Simulation summary

Calculations on marcasite-type ruthenium diphosphide (space group Pnnm) (geometry: r2SCAN) with PBEsol+DMFT at 600 K with a fixed double counting, paramagnetic yield a theoretical VBM–CBM gap of 0.60 eV. In experiments on it, the optical gap is 0.8 eV (single crystal, 298 K, contains 0.85 wt% Sn from flux, optical absorption edge). With revPBE, we obtain for tetragonal triuranium silicide a spin moment per U atom of 0.00 Bohr magnetons. Calculations on cobalt triphosphide (space group Im-3) with optB86b-vdW yield a cell parameter a of 7.705 Å. In experiments on it, a = 7.707 Å (skutterudite, 298 K). With r²SCAN, we obtain for wurtz-stannite CdLi2GeS4 a cell parameter a of 7.780 Å, a lattice parameter b of 6.847 Å and a c lattice constant of 6.404 Å. When it is measured, a = 7.737, b = 6.85, c = 6.369 Å (single crystal, 295 K, single-crystal X-ray diffraction, on the paper's own axes). With r²SCAN+D3, we obtain for Nd2Te3 (space group Pnma) a heat of formation of -1.75 eV per atom. In the lab, Nd2Te3 (phase not stated) shows a formation enthalpy of -190 kcal/mol (298 K). Calculations on A-type Pr2O3 (space group P-3m1) with PBE yield a heat of formation of -3.27 eV per atom. Measurements on it find a formation enthalpy of -432.5 kcal/mol (hexagonal, 298 K). With PBE, we obtain for MgFe2O4 (space group Imma) a heat of formation of -1.70 eV per atom. In experiments on MgFe2O4 (magnesioferrite, Fd-3m), the formation enthalpy is -1427 kJ/mol (298.15 K). With HSE06, we obtain for vanadium aluminum carbide MAX phase a volume per atom of 11.6 Å^3/atom. Calculations on NbCo3 intermetallic (space group P63mc) with BEEF-vdW yield a cell parameter a of 4.739 Å and a c lattice constant of 15.594 Å. With PBE, we obtain for NdFeO3 (space group Pnma) a volume per atom of 12.1 Å^3/atom. In the lab, it shows a volume of 11.82 Å³/atom (293 K, diffraction). Calculations on rhombohedral silver tantalate (space group R3c) with PBE0 yield a heat of formation of -2.11 eV per atom. Calculations on holmium orthoferrite (HoFeO3) with BLYP (remark: in its own antiferromagnetic order; 4f moments left out) yield a net magnetization of 0.00 μ_B/atom. Experiment gives it a saturation moment per atom of 0.0082 μB (orthoferrite, in a saturating field, weak ferromagnetic moment of canted antiferromagnet). Calculations on alpha-vanadium pentoxide (space group Pmmn) with BEEF-vdW yield a volume per atom of 14.4 Å^3/atom. Experiment gives V2O5 (Pmmn) a volume of 12.80 Å³/atom (292 K, diffraction). Calculations on B1 lead selenide with rVV10 yield a cell parameter a of 6.251 Å. Measurements on it find a = 6.127 Å (NaCl type, 300 K). Calculations on NaAsS2 (space group P21/c) (geometry: r2SCAN) with HISS yield a theoretical VBM–CBM gap of 2.25 eV. Measurements on it find a band gap of 2.23 eV. Calculations on MoPt2-type Pt2V (space group Immm) with MS2 yield a volume per atom of 14.3 Å^3/atom. Experimentally, it has a volume of 14.39 Å³/atom (diffraction). With revPBE+D3, we obtain for CdCl2-type nickel iodide (remark: D3 may have made this false) a spin moment per Ni atom of 1.21 Bohr magnetons. Experiment gives it an ordered moment of 1.6 μB (for Ni, 4.2 K, neutron diffraction). With BLYP, we obtain for nickel phosphorus trisulfide (space group C2/m) (remark: it relaxed far from the starting structure) a theoretical lowest direct bandgap of 0.93 eV. As measured, it has a band gap of 1.8 eV (monoclinic layered, single crystal, spectroscopic ellipsometry). Calculations on potassium lead chloride (space group P21/c) with rVV10 yield a shear modulus of a randomly oriented polycrystal of 12.2 GPa, a polycrystalline elastic modulus E of 32.1 GPa, a polycrystalline Poisson's ratio ν of 0.314, a C11 of 46.9 GPa, a C12 of 23.9 GPa and a C13 of 23.6 GPa. In the lab, it shows a shear modulus of 11.1 GPa (G55, approximate) and a Young's modulus of 24.9 GPa (single crystal, E2, along axis 2, approximate). Calculations on fluorite-type SrCl2 (space group Fm-3m) with LDA yield a heat of formation of -2.75 eV per atom. Experiment gives SrCl2 (Fm-3m) a formation enthalpy of -828.4 kJ/mol, or -2.862 eV/atom (298 K). With r²SCAN, corrected for spin-orbit coupling, we obtain for InHg7S6Cl5 (space group P-1) a theoretical lowest direct bandgap of 1.89 eV. With LDA, we obtain for α-SrSiO3 (space group C2/c) a volume per atom of 14.2 Å^3/atom. As measured, it has a volume of 14.87 Å³/atom (293 K, diffraction). Calculations on orthorhombic BaBr2 (space group Pnma) with PBE+D3 yield a theoretical lowest direct bandgap of 4.28 eV. With PBE0, we obtain for Ba2ZnWO6 (space group Fm-3m) a theoretical VBM–CBM gap of 5.35 eV.